Calculated properties

formula, symmetry, case, functional, remark, result, observed
CuCdZn2O4, Pm, -, MACE-MPA-0 (machine-learned potential), -, bulk modulus 61 GPa, -
In2NP, P-4m2, -, PET-OMAD-S (machine-learned potential), -, shear modulus (Hill average) 38.97 GPa; Young's modulus (Hill average) 102.3 GPa; elastic constant C11 169.7 GPa; elastic constant C12 36.29 GPa; elastic constant C13 70.82 GPa; elastic constant C33 124.8 GPa, -
HfZrS4, P-3m1, -, SevenNet-0+D3(BJ) (machine-learned potential), -, volume 21.6 Å³ per atom, -
Se, P3_121, -, DFT-LDA, -, volume 23.1 Å³ per atom, volume 27.10 Å³/atom (diffraction)
AuCuSn8, C222, +1% uniaxial strain along [010], PBE+D3(BJ), -, volume 25.0 Å³ per atom, -
Mn3SnN, Pm-3m, -, SCAN, -, net magnetic moment 2.08 μB per atom, "Mn3SnN (perovskite, Pm-3m): saturation moment per atom 0.396 μB (ferromagnetic, per Mn atom)"
Ta2MoHg, Fm-3m, at 12 GPa, DFT (PBE), doubtful, density of states at the Fermi level 0.243 states/eV per atom; mean Fermi velocity 2.427 10⁵ m/s, -
Ba2ZrPbO6, P4/mmm, -1% biaxial strain in the (110) plane, vdW-DF-C09, -, volume 15.1 Å³ per atom, -